Q: What does PET-MAD-S 1.6 (machine-learned potential) give for the neutral Y vacancy (VY) (site 1 of 3) in Y5Hf3N8 (R-3m, no. 166) (32-atom supercell, referenced to the pure elements)?
A: The formation energy is 4.07 eV.

Task: estimate the DFT (PBEsol) result for Na at the La position (NaLa) (site 1 of 2) in bixbyite La2O3 (substitution level 1/16).
Answer: substitution energy 8.57 eV

Task: estimate the DFT (PBEsol) result for the (111) facet of Fe2Rh6B (Fm-3m, no. 225) (13.4 Å thick layer).
Answer: net magnetic moment 0.91 μB/atom

Task: estimate the DFT (LDA) result for Ag2Sn (I4/mmm).
Answer: density of states within about 0.2 eV of the Fermi level 0.326 states/eV per atom

Q: What does DFT (r2SCAN) give for Fe2Rh3Au3Al4 (I4/mmm, no. 139) (remark: doubtful: it includes the strain energy of another functional's geometry)?
A: The formation energy is -0.46 eV/atom.

Q: What does PET-MAD-S 1.6 (machine-learned potential) give for Sr3SiCl2 (Immm, no. 71)?
A: The bulk modulus is 27 GPa.

Q: What does AM05 give for the neutral Pd vacancy (Vac_Pd) in V3Pd2 (I4/mmm, no. 139) (25-atom simulation cell)?
A: The density of states within about 0.4 eV of the Fermi level is 0.962 states/eV per atom.

Q: What does hybrid DFT (HSE06) give for Zr2CrTiMn2 (Cmcm, no. 63)?
A: The density of states within about 0.4 eV of the Fermi level is 0.548 states/eV per atom.

Q: What does DFT (r2SCAN) give for Mo substituting for Fe in ScMnFe4 (F-43m) (25% Mo) (remark: doubtful)?
A: The lattice constant a is 7.012 Å, the mean distance from the doped site to its 6 nearest neighbours is 2.474 Å and the change in volume per atom is 2.627 %.

Task: estimate the DFT (PBEsol) result for Li at the Zn position (LiZn) in TiAu3Zn2 (P4/mmm, no. 123) (substitution level 1/8).
Answer: density of states within about 0.4 eV of the Fermi level 0.538 states/eV per atom, spin polarisation near the Fermi level 6.11 %, net spin moment of the cell 3.212 μB and largest spin moment on one atom 0.667 μB

Task: estimate the DFT (PBEsol) result for Mn at the In position (MnIn) in WZ InP (substitution level 1/18).
Answer: calculated widest gap near the Fermi level 0.370 eV and calculated gap between filled and empty levels 0.000 eV
When InP (P63mc) is measured, the band gap is 1.42 eV (nanostructure, 300 K, photoluminescence).

Task: estimate the vdW-DF-cx result for K2Na2PbO4 (C2/m, no. 12).
Answer: mean electron effective mass 0.34 m_e